GeINaO<sub>6</sub> in P312, -1% biaxial strain in the (0001) plane | DFT-HSE06 | volume: 12 Å³/atom
cesium rubidium zinc phosphide CsRbZn<sub>2</sub>P<sub>2</sub> in P-3m1 | PET-OMat-S (machine-learned potential) | volume: 28 Å³/atom
ordered AuIn<sub>0.5</sub>Al<sub>1.5</sub> in P-4m2 | MS2 | volume: 19 Å³/atom
SnHg2ZnTe4 in Pmm2 | DFT-r2SCAN | volume: 36 Å³/atom
ScZrN in P-6m2, -1.5% biaxial strain in the (11-20) plane | DFT-r2SCAN | volume: 16 Å³/atom
palladium silicide PdSi<sub>2</sub> in I4/mcm | SevenNet-0 (machine-learned potential) | volume: 15 Å³/atom
GaI<sub>4</sub>In<sub>3</sub>Se<sub>4</sub> in P1 | PET-OMat-S+D3(BJ) (machine-learned potential) | volume: 33 Å³/atom
tetragonal perovskite barium titanate | DFT-HSE06 | volume: 13 Å³/atom; vs lab value: volume = 12.86 Å³/atom (diffraction)
LaPdMnGe2 in I-4m2, +1% biaxial strain in the (110) plane | DFT-PBEsol | volume: 19 Å³/atom
V-Mo compound V<sub>6</sub>Mo in R-3, -3% biaxial strain in the (0001) plane | r2SCAN+rVV10 | volume: 13 Å³/atom
AlGaNP in R3m | DFT-r2SCAN | volume: 16 Å³/atom
Sr-Ag-In compound SrAgIn in C2/m | DFT-PBEsol | volume: 27 Å³/atom